First-principles data

Calculations on the (100) face of C54 titanium disilicide (film 6.0 angstroms in thickness) with DFT-r2SCAN yield a N(E) within ~0.2 eV of E<sub>F</sub> of 0.625 states/eV per atom.
Calculations on TiTaSi<sub>4</sub> (F222, No. 22) with DFT-PBEsol yield a N(E) within ~0.2 eV of E<sub>F</sub> of 0.256 states/eV per atom.
Calculations on the (100) face of ε-SnCu<sub>3</sub> (Pmmn, No. 59) (film 8.5 angstroms in thickness) with WC yield a N(E) within ~0.2 eV of E<sub>F</sub> of 0.328 states/eV per atom.
Calculations on the (100) face of Cu<sub>2</sub>Ni (Immm, No. 71) (film 6.2 angstroms in thickness) with WC yield a N(E) within ~0.2 eV of E<sub>F</sub> of 0.793 states/eV per atom.
With vdW-DF-C09, we obtain for the (100) surface of RuCuAl4 (I422) (5.9 Å film) a N(E) within ~0.2 eV of E<sub>F</sub> of 0.709 states/eV per atom.
With DFT-r2SCAN, we obtain for the (110) face of ordered TiGa<sub>0.5</sub>Al<sub>0.5</sub> (Pmmm, No. 47) (film 9.2 angstroms in thickness) a N(E) within ~0.2 eV of E<sub>F</sub> of 0.974 states/eV per atom.
With DFT-r2SCAN, we obtain for Bi<sub>2</sub>Sn<sub>2</sub>Ni<sub>3</sub> (C2/m, No. 12) a N(E) within ~0.2 eV of E<sub>F</sub> of 0.416 states/eV per atom.
Calculations on manganese phosphide (MnP) (Pnma, No. 62) with DFT-PBEsol yield a N(E) within ~0.2 eV of E<sub>F</sub> of 0.650 states/eV per atom, a degree of spin polarisation around E<sub>F</sub> of -20.34 % and a maximum site-projected spin moment of 1.236 μ_B. Measurements on it find an ordered moment of 1.3 μB (for Mn).
With WC, we obtain for the (10-11) surface of Ba2P (R-3m) (15.6 Å film) a N(E) within ~0.2 eV of E<sub>F</sub> of 0.502 states/eV per atom.
Calculations on the (001) face of oP10-iron tetraboride (film 6.0 angstroms in thickness) with DFT-PBE (remark: doubtful) yield a N(E) within ~0.2 eV of E<sub>F</sub> of 0.469 states/eV per atom.
Calculations on the (100) face of D022 Pd<sub>3</sub>Nb (film 3.9 angstroms in thickness) with DFT-PBE yield a N(E) within ~0.2 eV of E<sub>F</sub> of 1.177 states/eV per atom.
Calculations on the (11-20) face of tantalum phosphide (TaP) (P-6m2, No. 187) (film 9.9 angstroms in thickness) with DFT-r2SCAN yield a N(E) within ~0.2 eV of E<sub>F</sub> of 0.386 states/eV per atom.
With WC, we obtain for the (111) face of cobalt (Co) (Fm-3m, No. 225) (film 12.2 angstroms in thickness) a N(E) within ~0.2 eV of E<sub>F</sub> of 0.971 states/eV per atom, a degree of spin polarisation around E<sub>F</sub> of -67.51 % and a maximum site-projected spin moment of 1.755 μ_B.
With DFT (LDA), we obtain for a (001) thin film of NbWSi<sub>4</sub> (t ≈ 12 Å, outermost Si atoms replaced with As) a N(E) within ~0.2 eV of E<sub>F</sub> of 0.460 states/eV per atom.
With DFT-r2SCAN, we obtain for the (110) face of CsCl-type ZnLa (film 10.6 angstroms in thickness) a N(E) within ~0.2 eV of E<sub>F</sub> of 0.969 states/eV per atom.
With DFT (LDA), we obtain for a two-dimensional crystal of 3R-tantalum(IV) sulfide (1 layer thick) a N(E) within ~0.2 eV of E<sub>F</sub> of 0.756 states/eV per atom.
With DFT-PBE, we obtain for the (001) face of α-molybdenum disilicide (film 7.8 angstroms in thickness) a N(E) within ~0.2 eV of E<sub>F</sub> of 0.465 states/eV per atom.
With PW91, we obtain for HfTiC2 (P4/mmm) a N(E) within ~0.2 eV of E<sub>F</sub> of 0.149 states/eV per atom.
With AM05, we obtain for the (10-10) face of In<sub>2</sub>CuAu (P-3m1, No. 164) (film 7.3 angstroms in thickness) (remark: doubtful) a N(E) within ~0.2 eV of E<sub>F</sub> of 0.516 states/eV per atom.
With DFT-PBEsol, we obtain for the (110) face of Sn<sub>2</sub>CoMn (Fm-3m, No. 225) (film 4.4 angstroms in thickness) (remark: not the ground state) a N(E) within ~0.2 eV of E<sub>F</sub> of 0.884 states/eV per atom, a degree of spin polarisation around E<sub>F</sub> of -33.79 % and a maximum site-projected spin moment of 3.452 μ_B.
With DFT-PBE, we obtain for the (10-10) face of niobium(IV) carbide (NbC) (P6<sub>3</sub>/mmc, No. 194) (film 10.7 angstroms in thickness) a N(E) within ~0.2 eV of E<sub>F</sub> of 0.490 states/eV per atom.
With DFT-PBE, we obtain for a (101) film of CuO (about 10 Å thick, with Se for the outermost O) a N(E) within ~0.2 eV of E<sub>F</sub> of 0.502 states/eV per atom.
Calculations on the (010) face of Zr<sub>4</sub>CN<sub>3</sub> (C2/m, No. 12) (film 4.8 angstroms in thickness) with DFT-PBEsol yield a N(E) within ~0.2 eV of E<sub>F</sub> of 0.682 states/eV per atom.
Calculations on MoNb (Cmmm, No. 65) with DFT (LDA) yield a N(E) within ~0.2 eV of E<sub>F</sub> of 0.619 states/eV per atom and an average Fermi velocity of 7.586 10⁵ m/s.